* Ba2HfO6Sc (space group Fm-3m): GGA-PBEsol (remark: without LO-TO splitting) highest optical phonon frequency at Γ 756 cm-1
* ordered Mg0.25Zn0.75Se (space group P-43m): HISS+SOC (remark: without LO-TO splitting) highest optical phonon frequency at Γ 304 cm-1
* gallium(II) selenide (GaSe) (space group C2/m): HSE06+D3(BJ) (remark: without LO-TO splitting) highest optical phonon frequency at Γ 321 cm-1; vs observed: GaSe (ε, P-6m2): highest zone-centre phonon 308.6 cm⁻¹ (298 K, A1' mode, Raman)
* PdPtSn (space group C2/m): PET-OMat-S (machine-learned potential) (remark: without LO-TO splitting) highest optical phonon frequency at Γ 160 cm-1
* GaSbSr (space group P3m1): BEEF-vdW (remark: without LO-TO splitting) highest optical phonon frequency at Γ 158 cm-1
* ordered Cd0.75Hg0.25SbAs (space group R3m), +4.5% biaxial strain in the (0001) plane: CHGNet 0.3.0 (machine-learned potential) (remark: doubtful: it relaxed to a cell whose proportions differ from the given one's by over 8%; without LO-TO splitting) highest optical phonon frequency at Γ 146 cm-1
* CaCdSn (space group P63mc): WC (remark: without LO-TO splitting) highest optical phonon frequency at Γ 207 cm-1
* ordered Sn0.375Ge0.625 (space group P-4m2), -1.5% biaxial strain in the (110) plane: PET-MAD-S 1.6 (machine-learned potential) (remark: without LO-TO splitting) highest optical phonon frequency at Γ 256 cm-1
* CuNiRhZr (space group Pmmm), +4.5% uniaxial strain along [001]: GGA-PBEsol (remark: without LO-TO splitting) highest optical phonon frequency at Γ 231 cm-1
* AuPd3W2 (space group Pmm2): EAM (force field) (remark: without LO-TO splitting) highest optical phonon frequency at Γ 175 cm-1
* CaRhAlSi2 (space group I-4m2): HSE (remark: without LO-TO splitting) highest optical phonon frequency at Γ 427 cm-1
* AgTi4 (space group I4/mmm), +4.5% shear strain between [100] and [001]: HSE (remark: without LO-TO splitting) highest optical phonon frequency at Γ 275 cm-1
* L12 NbRh3, -2% biaxial strain in the (111) plane: HSE (remark: without LO-TO splitting) highest optical phonon frequency at Γ 270 cm-1
* AlMgNi2 (space group P4/mmm): AM05 (remark: without LO-TO splitting) highest optical phonon frequency at Γ 330 cm-1
* AgCuCdPbSe4 (space group I-4): r²SCAN (remark: without LO-TO splitting) highest optical phonon frequency at Γ 192 cm-1
* lead polonide (PbPo) (space group F-43m): HSE (remark: without LO-TO splitting) highest optical phonon frequency at Γ 89 cm-1
* Hg2SSe4TeZn4 (space group C2): GGA-PBEsol (remark: without LO-TO splitting) highest optical phonon frequency at Γ 291 cm-1
* KAgTiF6 (space group P312): BLYP (remark: without LO-TO splitting) highest optical phonon frequency at Γ 557 cm-1
* Ti3Sn (space group Pm-3m), +0.5% uniaxial strain along [111]: PET-MAD-S 1.6 (machine-learned potential) (remark: without LO-TO splitting) highest optical phonon frequency at Γ 254 cm-1
* Ga3SbN3As (space group P3m1): DFT-LDA (remark: without LO-TO splitting) highest optical phonon frequency at Γ 718 cm-1
* Mg2CdHg4S7 (space group R3m), +0.5% biaxial strain in the (0001) plane: HSE (remark: without LO-TO splitting) highest optical phonon frequency at Γ 381 cm-1
* AsB4PSb2 (space group Pmm2), at 4 GPa: PET-MAD-S 1.6 (machine-learned potential) (remark: without LO-TO splitting) highest optical phonon frequency at Γ 758 cm-1
* O6PbRuSc2 (space group R3), +2% biaxial strain in the (0001) plane: GGA-PBEsol (remark: without LO-TO splitting) highest optical phonon frequency at Γ 601 cm-1
* theta-tantalum mononitride, -0.75% biaxial strain in the (10-10) plane: r²SCAN (remark: without LO-TO splitting) highest optical phonon frequency at Γ 566 cm-1
* dicopper tin trisulfide (Cu2SnS3) (space group Imm2), at 3 GPa: PET-OMAD-S (machine-learned potential) (remark: without LO-TO splitting) highest optical phonon frequency at Γ 357 cm-1
* niobium diarsenide (NbAs2) (space group C2/m), +0.5% biaxial strain in the (001) plane: r²SCAN (remark: without LO-TO splitting) highest optical phonon frequency at Γ 286 cm-1; vs observed: unstrained NbAs2 (monoclinic, C2/m): highest zone-centre phonon 300 cm⁻¹ (single crystal, 10 K, polarized Raman scattering)
* sulphur (S) (space group Cmme), at 0.5 GPa: rVV10 (remark: without LO-TO splitting) highest optical phonon frequency at Γ 702 cm-1; vs observed: S (orthorhombic S8, Fddd) at ambient pressure: highest zone-centre phonon 470 cm⁻¹ (powder, Raman)
* BeCd4S2Se3 (space group Imm2): GGA-PBEsol (remark: without LO-TO splitting) highest optical phonon frequency at Γ 470 cm-1
* PdSn2 (space group Fm-3m), -3% uniaxial strain along [001]: GGA-PBEsol (remark: without LO-TO splitting) highest optical phonon frequency at Γ 146 cm-1
* PbSe2Sn (space group P4/mmm), +1.6% biaxial strain in the (001) plane, other dimensions held: DFT-LDA (remark: without LO-TO splitting) highest optical phonon frequency at Γ 104 cm-1
* ordered Sn0.2Ge0.8Se0.8Te0.2 (space group R3m), +0.75% biaxial strain in the (0001) plane: SevenNet-l3i5 (machine-learned potential) (remark: without LO-TO splitting) highest optical phonon frequency at Γ 194 cm-1
* ordered TaSi1.5Ge0.5C2 (space group I-4m2), -3% biaxial strain in the (110) plane: PET-OMat-S (machine-learned potential) (remark: without LO-TO splitting) highest optical phonon frequency at Γ 741 cm-1